Calculated properties

DFT (LDA) predicts that a neutral As vacancy (site 4 of 4) in GaAlAs2 (space group P1) (32-atom cell) has a computed widest gap in the density of states around EF of 0.777 eV and a computed electronic gap between occupied and empty levels of 0.000 eV.

DFT (LDA) predicts that the AlB₂Re₂ (110) surface (space group Cmmm, orthorhombic) (11.7 Å film) has an E_surf of 3.19 J/m^2.

PBE+D3(BJ) gives the As₂GaIn₂Sb (11-20) surface (space group P3m1, trigonal) (6.6 Å film) (remark: doubtful: it includes the strain energy of another functional's geometry) an E_surf of 0.66 J/m^2.

rVV10 predicts that the Br(S) defect in Al₂CS (space group R3m, rhombohedral) (1 in 7) (remark: doubtful) has a total spin moment per cell of 0.100 μ_B and a largest local spin magnetic moment μ_spin of 0.002 μ_B.

SevenNet-l3i5 (machine-learned potential) gives the O(C) defect in C (space group Fd-3m, cubic) (1 in 54) a substitution energy E_sub of 1.35 eV.

DFT (PBE) gives the (110) surface of zinc-blende GaSb (space group F-43m) (6.5 Å film) (remark: doubtful: it includes the strain energy of another functional's geometry) an E_surf of 0.45 J/m^2.

PBE+D3(BJ) predicts that ordered W₀.₅Mo₀.₅O₂ (space group P-6m2, hexagonal) has a cell length a of 2.823 Å and a unit cell dimension c of 10.00 Å.

DFT (PBEsol) gives the AlBP₂ (11-20) surface (space group R3m, rhombohedral) (7.0 Å film) a computed smallest direct gap of 0.981 eV.

PET-MAD-S 1.6 (machine-learned potential) gives GePdPtSi (space group Pm, monoclinic) a volume per atom of 15.6 A^3/atom.

r2SCAN+rVV10 gives the As(S) defect (next to 3 Mo) in MoS₂TaTe₂ (space group P3m1, trigonal) (1 in 8) (remark: doubtful: it includes the strain energy of another functional's geometry) a substitution energy E_sub of 1.52 eV.

DFT (PBE) predicts that zinc-blende AlAs has a volume per atom of 23.5 A^3/atom. Measurements on AlAs (F-43m) find a volume of 22.67 Å³/atom (diffraction).

DFT (PBEsol) predicts that the rutile-type O₂Zr (001) surface (space group P4₂/mnm, tetragonal) (8.1 Å film) has an ionization potential (IP) of 5.18 eV.

DFT (PBEsol) predicts that the V(Si)⁰ defect (site 3 of 7) in ordered Ge₀.₁₂₅Si₀.₈₇₅ (space group R3m, rhombohedral) (32-atom cell, Ge-rich) has a formation energy E_f of 2.44 eV.

DFT (PBE) gives the V(Cd)⁰ defect (next to 1 S and 3 Se) in Cd₂HgS₂Se (space group P3m1, trigonal) (24-atom cell) an average outward displacement of the defect's nearest neighbors of -0.164 Å and a largest displacement of a host atom of 0.167 Å.

DFT (PBE) gives the rock-salt BiLu (001) surface (9.3 Å film) an average nearest-neighbor distance of 3.048 Å, a film thickness (nucleus to nucleus) of 6.497 Å and a shortest interatomic distance d_min of 2.980 Å.

DFT (r2SCAN) gives Ga₂In₂P₃Sb (space group Cmm2, orthorhombic) a volume per atom of 25.0 A^3/atom.

DFT (PBE) gives the BiNa₃O₄ (100) surface (space group I-42m, tetragonal) (5.2 Å film) an ionization potential (IP) of 5.80 eV.

rev-vdW-DF2 predicts that the As(Se) defect (next to 3 W) in Se₄TaW (space group P-6m2, hexagonal) (under +0.5% of biaxial strain in the (0001) plane, 6.25% As) (remark: doubtful) has a D(E) averaged from about 0.4 eV below to about 0.4 eV above EF of 0.481 states/eV per atom.

HSE06@PBE gives As₂Ba₂Pb (space group Cmc2₁, orthorhombic) a computed smallest direct gap of 0.908 eV.

MACE-MPA-0 (machine-learned potential) predicts that Ge₄Si₅Sn₃ (space group P31m, trigonal) has a volume per atom of 24.9 A^3/atom.

PBE0 predicts that In9AlGa2Te3Se9 (space group P31m) has a computed electronic band gap of 1.84 eV.

DFT (PBEsol) gives the N₃Sc₂Y (110) surface (space group I4/mmm, tetragonal) (9.3 Å film) an E_surf of 1.10 J/m^2.

PBE+D3(BJ) gives Cl₂HfN₂Ti (space group P2₁/m, monoclinic) a computed smallest direct gap of 1.109 eV.

DFT (PBEsol) predicts that a (0001) film of Te (about 8 Å thick, with S for the outermost Te) has an E_vac − EF of 5.22 eV.

DFT (r2SCAN) gives the Si(Ti)⁰ defect in Si₄TaTi (space group Amm2, orthorhombic) (30-atom cell) a D(E) averaged from about 0.4 eV below to about 0.4 eV above EF of 0.334 states/eV per atom.

DFT (LDA) gives HfSeTe (space group P-3m1, trigonal) a D(E) averaged from about 0.2 eV below to about 0.2 eV above EF of 0.233 states/eV per atom.

DFT (r2SCAN) gives the As(Sn) defect in Au₂In₃Sn (space group R3m, rhombohedral) (1 in 4) a cell length a of 4.651 Å, a unit cell dimension c of 22.88 Å, an average bond length at the dopant site (4 nearest neighbors) of 2.834 Å and a change in cell volume per atom of -1.249 %.

PBE0@PBE predicts that the ordered Mg₀.₅Zn₀.₅Te (11-20) surface (space group P3m1, trigonal) (8.9 Å film) has an electron affinity χ of 2.87 eV.

SevenNet-0 (machine-learned potential) predicts that the AgAlNi (110) surface (space group I4mm, tetragonal) (6.4 Å film) has an E_surf of 1.30 J/m^2.

DFT (PBE) predicts that the V(As)⁰ defect in Al₄AsP₂Sb (space group P-42m, tetragonal) (32-atom cell, from the pure elements) has a formation energy E_f of 3.06 eV.

DFT (r2SCAN) predicts that the HgMg₃S₂Se₂ (11-20) surface (space group P3m1, trigonal) (4.1 Å film) has an average nearest-neighbor distance of 2.497 Å, a film thickness (nucleus to nucleus) of 2.633 Å and a shortest interatomic distance d_min of 2.346 Å.

SevenNet-0 (machine-learned potential) predicts that GaInO₃ (space group Pna2₁, orthorhombic) has a volume per atom of 11.1 A^3/atom. In experiments on GaInO3 (P63/mmc), the volume is 11.42 Å³/atom (diffraction).